Computed values

Q: What does r2SCAN+rVV10 give for Ge1 Rh2 Te2 (P$\bar{3}$m1)?
A: The mean atomic volume is 21 Å³ per atom.

Task: estimate the PET-MAD scaled to r2SCAN, in a cluster expansion on structures that the potential relaxed and DFT didn't result for Rh2TiAl (I4/mmm) (pair: Al Ti).
Answer: critical temperature for disordering from a machine-learned interatomic potential's cluster expansion, scaled to density functional theory 3140 K, DFT-scaled temperature for complete loss of chemical long-range order from an MLIP cluster expansion (CE) 3420 K, antisite fraction at 1000 K (MLIP cluster expansion scaled to DFT) 0.0 % and ordering energy ΔE$_{ord}$ (CE of a machine-learned interatomic potential, with scaling to DFT) 90 meV atom⁻¹

Q: What does hybrid DFT (HSE06) give for Au2 O4 Sr1 Th1 (C2/m)?
A: The net spin moment is 0.0 μB per atom.

Q: What does DFT (r2SCAN) give for LiFe6PdN2 (Cm)?
A: The maximum on-site magnetic moment is 3.07 Bohr magnetons, the magnetization is 1.77 T, the abs(P(E$_F$)) is 69 % and the magnetic energy difference ΔE = E$_{other}$ − E$_{FM}$ (lowest-energy other order) is 29.6 meV per magnetic atom.

Q: What does DFT-PBEsol give for In1 Ni2 Th2 (P4/mbm)?
A: The mean atomic volume is 21 Å³ per atom.

Q: What does DFT (r2SCAN) give for La2MgZrO6 (R-3)?
A: The net spin moment is 0.0 μB per atom.

Task: estimate the r2SCAN+U result for Al4 K1 Mn1 O9 Rb1 (Cm).
Answer: mass density 3.80 g/cm3 and energy relative to the most stable decomposition products 4 meV atom⁻¹

Task: estimate the DFT (r2SCAN) result for VNiSn (P63/mmc).
Answer: E$_{form}$ -0.1 eV atom⁻¹

Task: estimate the DFT (r2SCAN) result for Eu1 Tl3 (P6$_3$/mmc).
Answer: mean atomic volume 31 Å³ per atom
Experimentally, Eu1 Tl3 (Pm-3m) has a volume of 26.26 Å³/atom (diffraction).

Q: What does DFT (r2SCAN) give for B2 K1 O6 P1 (Cc)?
A: The calculated lowest direct bandgap is 6.64 eV.

Task: estimate the hybrid DFT (HSE06) result for KNaMg2H6 (P-31m).
Answer: net spin moment 0.0 μB per atom

Task: estimate the r2SCAN+rVV10 result for N1 O2 Ti2 (P$\bar{3}$m1).
Answer: mass density 4.50 g/cm3, energy relative to the most stable decomposition products 142 meV atom⁻¹, energy of cohesion 6.76 eV atom⁻¹ and density of states at the Fermi level 0.45 per eV per atom

Q: What does DFT (r2SCAN) give for C2 K1 O6 Yb1 (C2/c) (remark: the magnetic order is undecided)?
A: The maximum on-site magnetic moment is 0.91 Bohr magnetons, the magnetization is 0.09 T and the magnetic energy difference ΔE = E$_{other}$ − E$_{FM}$ (lowest-energy other order) is 0.0 meV per magnetic atom.

Q: What does DFT-PBE give for C1 O1 Th1 (C2/m)?
A: The E$_{form}$ is -2.0 eV atom⁻¹.

Task: estimate the DFT-PBE result for Ag2 Al1 Li1 (Fm$\bar{3}$m).
Answer: E$_{form}$ -0.3 eV atom⁻¹

Task: estimate the hybrid DFT (HSE06) result for tetragonal CaTiO$_3$ (I4/mcm).
Answer: E$_{form}$ -3.3 eV atom⁻¹
As measured, CaTiO3 (perovskite, Pnma) has a formation enthalpy of -1658.5 kJ/mol (298 K).

Q: What does HSEsol give for sulvanite Cu$_3$NbTe$_4$ (P$\bar{4}$3m)?
A: The calculated lowest direct bandgap is 2.04 eV, the mass density is 6.39 g/cm3 and the energy relative to the most stable decomposition products is -67 meV atom⁻¹.

Q: What does HSE06+D3 give for Ba3 Hf2 O7 (Cmmm)?
A: The E$_{form}$ is -3.4 eV atom⁻¹.

Task: estimate the DFT-PBEsol result for Mn4TiS8 (C2/m).
Answer: net spin moment 0.0 μB per atom

Task: estimate the DFT (r2SCAN) result for O6 Th1 Zr2 (P$\bar{3}$1m).
Answer: net spin moment 0.0 μB per atom

Task: estimate the DFT (r2SCAN) result for Nb2VC2 (R-3m).
Answer: mean atomic volume 12 Å³ per atom

Q: What does r2SCAN+U give for CoPO4 (P3121)?
A: The net spin moment is 0.0 μB per atom.

Q: What does r2SCAN+rVV10 give for S5 Sn1 Ti2 (C2/m)?
A: The mass density is 3.57 g/cm3, the energy relative to the most stable decomposition products is 43 meV atom⁻¹ and the energy of cohesion is 4.81 eV atom⁻¹.

Task: estimate the hybrid DFT (HSE06) result for Au1 O4 Rb1 Se1 (P2$_1$/m).
Answer: calculated E$_g$ 2.2 eV